Q: What does GGA-PBEsol give for PdFeSi₄ (R3̄m) (biaxially strained by -2.25% in the (0001) plane)?
A: The average volume per atom is 13.7 Å^3/atom.

Task: estimate the GGA-PBEsol result for NiMn₃N (P4/mmm).
Answer: density of states N(E) averaged over approximately E_F ± 0.2 eV 0.940 states/eV per atom, spin polarization near the Fermi level 48.72 % and largest on-site spin moment 2.731 μ_B

Task: estimate the r²SCAN result for a two-dimensional (2D) nanosheet of TaSe₂ (uniaxial ε = +0.75% along the shortest lattice translation).
Answer: lowest q = 0 optical phonon frequency ν_opt (minus sign if imaginary) 134.5 cm⁻¹

Measurements on K3Sb (Fm-3m) at ambient pressure find a volume of 38.29 Å³/atom (diffraction).
Task: estimate the GGA-PBEsol result for cubic K₃Sb (1.5 GPa).
Answer: average volume per atom 33.7 Å^3/atom

Task: estimate the LDA result for MgCd2ZnSe4 (P3m1).
Answer: calculated bandgap 0.92 eV

Q: What does MACE-MPA-0 (machine-learned potential) give for InMg₆LiO₈ (P4/mmm) (biaxially strained by +1.5% in the (110) plane)?
A: The ΔE vs. the undeformed cell is 4.519 meV atom⁻¹ and the mean in-plane stress σ_∥ (positive = tensile) is 4.668 GPa.

Task: estimate the PET-OMat-S (machine-learned potential) result for NaLiS2 (P3m1) (+1.5% biaxial strain in the (0001) plane).
Answer: average volume per atom 20.2 Å^3/atom

Q: What does HSE06@PBE give for GeSi₂N₄ (Pm) (under +1.12% shear between [001] and [010])?
A: The calculated bandgap is 5.20 eV.

Q: What does WC give for Nb₂LaKSe₆ (P4/mmm)?
A: The density of states N(E) averaged over approximately E_F ± 0.2 eV is 0.503 states/eV per atom.

Q: What does WC give for Hf3ZrO8 (P-42m) (remark: doubtful)?
A: The orientationally averaged effective hole mass (harmonic average) is 1.206 m0.

Q: What does LDA give for Ca3Pb (Pm-3m) (remark: doubtful)?
A: The density of states N(E) averaged over approximately E_F ± 0.2 eV is 0.303 states/eV per atom.

Q: What does HSE06@PBE give for a two-dimensional (2D) nanosheet of WSeTe?
A: The calculated bandgap is 1.81 eV.

Measurements on unstrained AlScO3 (Pnma) find a volume of 9.30 Å³/atom (diffraction).
Q: What does rigid-ion Morse (force field) give for AlScO₃ (Cm) (biaxially strained by -1% in the (100) plane)?
A: The average volume per atom is 11.1 Å^3/atom.

Task: estimate the r²SCAN result for Pb₂CdMgO₄ (Pm).
Answer: average volume per atom 18.3 Å^3/atom

Task: estimate the GGA-PBEsol result for Co₄NbTa (F4̄3m) (ferromagnetic configuration).
Answer: cell length a 6.636 Å, ρ 11.58 g/cm³ and average distance from each atom to its closest neighbor 2.478 Å

Q: What does WC give for Al₂PSb (P4/mmm)?
A: The density of states N(E) averaged over approximately E_F ± 0.2 eV is 0.512 states/eV per atom.

Q: What does GGA-PBEsol give for Zr₂CoNaF₁₁ (C2/m) (uniaxial strain ε = +1% along [010])?
A: The net spin moment is 0.20 μB/atom.

Q: What does rSCAN give for PtFe₃Li₃O₈ (R3̄m) (remark: not the ground state)?
A: The largest on-site spin moment is 4.082 μ_B.

Q: What does GGA-PBEsol give for MoTi₃Si₄ (Pmmm) ((010)-plane biaxial strain: -2.25%, cell clamped out of plane)?
A: The density of states N(E) averaged over approximately E_F ± 0.2 eV is 0.582 states/eV per atom, the ΔE vs. the undeformed cell is 20.91 meV atom⁻¹ and the mean in-plane stress σ_∥ (positive = tensile) is -11.07 GPa.

Task: estimate the PET-MAD-S 1.6 (machine-learned potential) result for Ba2HfZrO6 (P4/mmm) (-1.6% biaxial strain in the (110) plane).
Answer: average volume per atom 14.4 Å^3/atom

Task: estimate the MACE-MPA-0 (machine-learned potential) result for TiAgS₂ (C2/m).
Answer: Voigt–Reuss–Hill shear modulus 26.60 GPa, E_VRH 68.60 GPa, maximum zone-centre phonon frequency ω_max of the modelled cell 357.3 cm⁻¹, Hill-averaged Poisson ratio 0.289, v_L (polycrystal) 4.376 km/s and v_t (polycrystal) 2.382 km/s

Q: What does bond-order (force field) give for hexagonal CdTe (P6₃mc) (uniaxial strain ε = +1% along [11̄00])?
A: The ΔE vs. the undeformed cell is 0.463 meV atom⁻¹ and the tension-positive uniaxial stress is 0.431 GPa.

In experiments on Mg0.25Zn0.75O (alloy, wurtzite, P63mc), the band gap is 3.8 eV (film, 300 K, optical absorption).
Q: What does PBE0+D3(BJ) give for Zn₃MgO₄ (P3m1) (biaxially strained by -2.4% in the (0001) plane)?
A: The calculated direct band gap is 3.530 eV.

Task: estimate the GFN1-xTB (tight binding) result for W₄Se₇S (Cm) (under +1.5% shear between [001] and [010]) (remark: doubtful).
Answer: m_e* 0.63 m0

Q: What does r²SCAN give for Ti₂WSiO₈ (Pm)?
A: The density of states N(E) averaged over approximately E_F ± 0.4 eV is 0.327 states/eV per atom.

Q: What does GGA-PBEsol give for MoTiCN (Cm) (biaxially strained by -2.4% in the (001) plane)?
A: The density of states N(E) averaged over approximately E_F ± 0.4 eV is 0.361 states/eV per atom, the ΔE vs. the undeformed cell is 23.02 meV atom⁻¹ and the mean in-plane stress σ_∥ (positive = tensile) is -14.81 GPa.

Q: What does GGA-PBE give for NiPt₃GeSi₃ (Pm) (remark: doubtful: it includes the strain energy of another functional's geometry)?
A: The heat of formation is -0.54 eV per atom.

Task: estimate the GGA-PBE result for W₇Na (P4̄m2) ((110)-plane biaxial strain: +3%, cell clamped out of plane).
Answer: average distance from each atom to its closest neighbor 2.649 Å, shortest bond length from Na to its first coordination sphere 2.648 Å and first-shell Na bond distance (max.) 3.191 Å

Task: estimate the MACE-MPA-0 (machine-learned potential) result for W2IrNi (Pmm2).
Answer: K_0 309 GPa

Q: What does GGA-PBE give for NbZrPb₂O₆ (R3m)?
A: The ρ is 8.097 g/cm³, the average distance from each atom to its closest neighbor is 2.146 Å, the cell length a is 5.836 Å, the c is 14.49 Å and the shortest distance between lead and a neighbouring atom is 2.582 Å.

Task: estimate the MACE-MPA-0 (machine-learned potential) result for ZnMgO₂ (R3̄m).
Answer: structural energy difference relative to the R3m form 27.70 meV atom⁻¹

Q: What does GGA-PBEsol give for Nb₂LiAgO₆ (R3) (in the unit cell of NaLiNb₂O₆)?
A: The average distance from each atom to its closest neighbor is 1.957 Å and the mean distance d_avg of the 6 nearest atoms from the Ag site is 2.490 Å.